Computed values

Q: What does r2SCAN+rVV10 give for HgKSbSe3 [P21/c]?
A: The magnetic moment is 0.00 μB per atom.

Q: What does a hybrid's calculation of manganese's light (HSE06 ΔSCF on r2SCAN+U's structure, scaled to measurement) give for MgK2As2O7 [P-421m]?
A: The Mn²⁺ emission energy is 2.09 eV.

Q: What does VASP (PBE) give for P-doped Ge wafer (1×10¹⁷ at./cm³) with a 60 nm Ga-doped surface layer (3.2×10²⁰ at./cm³) after thermal processing at 800 °C for 0.03 sec?
A: The active doping level at the surface is 30.7 10¹⁹ cm⁻³.

Q: What does HSE06 hybrid DFT give for PtBa2H6 [I4/mmm]?
A: The calculated band gap E_g is 2.07 eV.

Task: estimate the VASP (PBEsol) result for GaAs:Be (40% AlAs, [Be] = 10^19.2 cm⁻³, growth temperature 850 °C, anion share 0.7).
Answer: log10 concentration at the solubility limit (at./cm³) 20.68 and chemical potential excess over saturation -0.677 eV

Task: estimate the VASP (PBEsol with hybrid band edges) result for GaAs:Be (35% AlAs, [Be] = 10^19 cm⁻³, growth temperature 725 °C, anion share 0.6) (remark: in holes, at the solubility limit).
Answer: log10 of the doping limit in cm⁻³ 19.39

Task: estimate the r2SCAN meta-GGA result for KVF6 [R-3m].
Answer: D_calc 2.98 g/cm^3, signed distance to the hull of all other phases (positive above) -112 meV atom⁻¹ and cohesive energy (E_coh) 4.44 eV per atom

Task: estimate the r2SCAN meta-GGA result for LuNaF4 [P4/mmm].
Answer: D_calc 6.00 g/cm^3, signed distance to the hull of all other phases (positive above) 20 meV atom⁻¹ and cohesive energy (E_coh) 5.40 eV per atom

Task: estimate the r2SCAN meta-GGA result for Au2RuHf2Na [P4/mmm].
Answer: E_form -0.52 eV per atom

Task: estimate the r2SCAN meta-GGA result for antiperovskite InLa3O.
Answer: mean atomic volume 26.3 Å³/atom

Task: estimate the DFT (PBE) result for the (103) Pd2SrP2 surface [I4/mmm].
Answer: γ_surf 0.64 J m⁻²

Q: What does DFT (PBEsol) give for the Tl recoil in GaSb under −1.2% strain?
A: The formation energy E_f of the Frenkel pair is 2.84 eV.

Q: What does r2SCAN+rVV10 give for the (211) AlAgGeSe4 surface [I-4] (remark: may be polar)?
A: The γ_surf is 0.59 J m⁻².

Q: What does r2SCAN+rVV10 give for ZnLiAsO4 [R3]?
A: The E_form is -1.80 eV per atom.

Q: What does DFT (PBE) give for the (0001) AlPt6Ni2 surface [P-31m]?
A: The γ_surf is 1.03 J m⁻².

Q: What does r2SCAN+rVV10 give for AlAuBa [P63/mmc]?
A: The E_form is -0.55 eV per atom.

Q: What does HSE06 hybrid DFT give for threefold vacancy beside Mg in HfO2 at Δμ(O) = −4.5 eV?
A: The trap depth E_t for the first electron is 1.30 eV, the effective electron correlation energy U is 0.684 eV and the binding energy is 1.83 eV.

Q: What does HSE06 hybrid DFT give for half-Heusler RhHfSb?
A: The calculated band gap E_g is 1.49 eV.

Task: estimate the RPBE result for the (001) CrV3B4 surface [Amm2].
Answer: H adsorption energy (RPBE) -0.68 eV, RPBE adsorption energy of OH -1.47 eV and relative adsorption energy E_ad(H) − E_ad(OH) at the RPBE level 0.79 eV

Task: estimate the r2SCAN, with faces that a learned potential relaxed and DFT didn't result for AuErH [R-3m] (face: (0 0 1)).
Answer: 5 nm particle formation energy from slabs optimized with a machine learning potential rather than DFT -0.556 eV per atom

Task: estimate the r2SCAN+D4 result for sulvanite-type TaCu3Te4.
Answer: D_calc 7.06 g/cm^3

Q: What does HSE06 hybrid DFT give for alpha-BeSO4?
A: The calculated minimum direct band gap is 9.35 eV.

Task: estimate the r2SCAN meta-GGA result for Hg4Nb2Ta8C5 [R-3m].
Answer: magnetic moment 0.00 μB per atom

Task: estimate the DFT code (PBE) result for HfN on GaN with an interlayer of ten aluminum nitride planes followed by two gallium nitride planes (strain −2%, indium in plane no. 2 of the channel) (remark: planes in order from the GaN).
Answer: sheet carrier density 34.4 10¹²/cm², minimum nitride-plane buckling 0.60 Å, depth of the two-dimensional electron system (2DES) 3.72 Å and subband splitting ΔE 1.05 eV

Q: What does r2SCAN meta-GGA give for Zn2RhNi2 [Cmmm]?
A: The mean atomic volume is 12.2 Å³/atom.

Q: What does DFT (PBEsol) give for GdHSe [P-6m2]?
A: The ΔE(f → empty bands) in the Hubbard-I limit is 8.9 eV.

Task: estimate the r2SCAN meta-GGA result for Ge in Si(001) at −4% strain under Te at Δμ = −0.35 eV.
Answer: γ 0.614 J m⁻², distance in μ from phase coexistence 0.72 eV and energy of segregation -0.0114 eV

Q: What does r2SCAN meta-GGA give for CaCuOCl [Cmcm]?
A: The D_calc is 3.25 g/cm^3, the signed distance to the hull of all other phases (positive above) is 13 meV atom⁻¹ and the cohesive energy (E_coh) is 4.56 eV per atom.

Task: estimate the PET-MAD corrected by r2SCAN, by classical dynamics result for YKRb2F6 [P21/c] (remark: an upper limit).
Answer: log₁₀ F tracer diffusivity (or upper bound) in the defect-free crystal at 800 K from MD with a DFT-corrected potential -8.60 cm²/s and log₁₀ σ_F (ionic, 800 K, perfect crystal, value or upper limit) -3.78 log₁₀ of S/cm

Task: estimate the r2SCAN+rVV10 result for Pt3K2 [P-3m1].
Answer: E_form -0.13 eV per atom

Q: What does r2SCAN meta-GGA give for a neutral missing O atom in rhombohedral perovskite CuLaO3?
A: The net magnetic moment of the vacancy supercell relative to the pristine supercell is 0.00 μ_B.

Q: What does r2SCAN+rVV10 give for PbCuLa [P63/mmc]?
A: The D_calc is 8.91 g/cm^3, the signed distance to the hull of all other phases (positive above) is 30 meV atom⁻¹, the cohesive energy (E_coh) is 4.34 eV per atom and the electronic DOS g(E_F) is 0.16 per eV per atom.